{"compound": "Al2SbP", "space_group": "R-3m, no. 166", "method": "PBEsol", "energy of formation [eV/atom]": -0.17}
{"compound": "CaCd2Sb2", "space_group": "P-3m1, no. 164", "method": "PBEsol", "energy of formation [eV/atom]": -0.45}
{"compound": "TiTaRu2", "space_group": "P4/mmm, no. 123", "method": "r2SCAN", "energy of formation [eV/atom]": -0.61}
{"compound": "AlB2-type titanium diboride", "method": "r2SCAN", "energy of formation [eV/atom]": -1.11, "observed": "formation enthalpy -323.8 kJ/mol (298 K)"}
{"compound": "Nb2Hf2C3", "space_group": "I4/mmm, no. 139", "method": "SevenNet-0 (machine-learned potential)", "energy of formation [eV/atom]": -0.68}
{"compound": "LaGa6", "space_group": "Pm-3m", "method": "MS2", "energy of formation [eV/atom]": 0.25}
{"compound": "Li4IBr3", "space_group": "Pm-3m", "method": "vdW-DF", "remark": "doubtful: it includes the strain energy of another functional's geometry", "energy of formation [eV/atom]": -1.71}
{"compound": "K2NiF4-type caesium tetrachlorocadmate", "method": "r2SCAN", "energy of formation [eV/atom]": -1.93, "observed": "formation enthalpy -1326 kJ/mol (powder, 298.1 K, solution calorimetry)"}
{"compound": "Ca3NSb", "space_group": "Pm-3m, no. 221", "method": "PET-OMAD-S (machine-learned potential)", "energy of formation [eV/atom]": -1.19}
{"compound": "rock-salt cadmium(II) telluride", "space_group": "Fm-3m, no. 225", "method": "PBEsol", "energy of formation [eV/atom]": -0.25, "observed": "CdTe (F-43m): formation enthalpy -92.5 kJ/mol (single crystal, 298 K)"}
{"compound": "CoAl3", "space_group": "P4/mmm", "method": "PET-OMat-S (machine-learned potential)", "energy of formation [eV/atom]": -0.27, "observed": "CoAl3 (phase not stated): formation enthalpy -36.4 kcal/mol (298 K)"}
{"compound": "RePt", "space_group": "Pmma, no. 51", "method": "TPSS", "remark": "doubtful: it includes the strain energy of another functional's geometry", "energy of formation [eV/atom]": -0.05}
{"compound": "CaCuP", "space_group": "P6_3/mmc, no. 194", "method": "PET-OMat-S (machine-learned potential)", "energy of formation [eV/atom]": -0.88}
{"compound": "Al4Sb3P", "space_group": "P-43m, no. 215", "method": "PBE", "energy of formation [eV/atom]": -0.24}
{"compound": "Sr2PdSe3", "space_group": "Immm, no. 71", "method": "TPSS", "energy of formation [eV/atom]": -1.43}
{"compound": "NaLi2P", "space_group": "Fm-3m, no. 225", "method": "PET-OMat-S (machine-learned potential)", "energy of formation [eV/atom]": -0.56}
{"compound": "C15 ZrMo2", "method": "WC", "energy of formation [eV/atom]": -0.13, "observed": "formation enthalpy -17.4 kJ/mol (powder, high-temperature direct synthesis calorimetry)"}
{"compound": "HfZrCO", "space_group": "P4/mmm, no. 123", "method": "PBEsol", "energy of formation [eV/atom]": -1.74}
{"compound": "ScInN2", "space_group": "P3m1, no. 156", "method": "PBEsol", "energy of formation [eV/atom]": -0.89}
{"compound": "B3N2Sb", "space_group": "I-4m2, no. 119", "method": "LDA", "remark": "doubtful: it includes the strain energy of another functional's geometry", "energy of formation [eV/atom]": -0.17}
{"compound": "CaPd2As2", "space_group": "I4/mmm, no. 139", "method": "LDA", "energy of formation [eV/atom]": -0.78}
{"compound": "TaNbMo", "space_group": "P3m1", "method": "PET-OMat-S (machine-learned potential)", "energy of formation [eV/atom]": -0.07}
{"compound": "CdZn3O4", "space_group": "P-43m, no. 215", "method": "PBE", "energy of formation [eV/atom]": -1.30}
{"compound": "IrCu", "space_group": "P-6m2, no. 187", "method": "BLYP", "remark": "doubtful: it includes the strain energy of another functional's geometry", "energy of formation [eV/atom]": 0.18}